Computed values

PdCoTi2La (space group No. 107) / DFT-PBEsol / V/N 18.6 A^3/atom
strontium titanate (SrTiO3) (space group No. 161) / rigid-ion Morse (force field) (remark: doubtful) / V/N 12.1 A^3/atom; vs measured: SrTiO3 (Pm-3m): volume = 11.91 Å³/atom (diffraction)
Zn2Mg2STe3 (space group No. 6) / DFT-PBEsol / V/N 27.9 A^3/atom
Ti4Ga3 (space group P6/mmm) / SevenNet-0 (machine-learned potential) / V/N 16.5 A^3/atom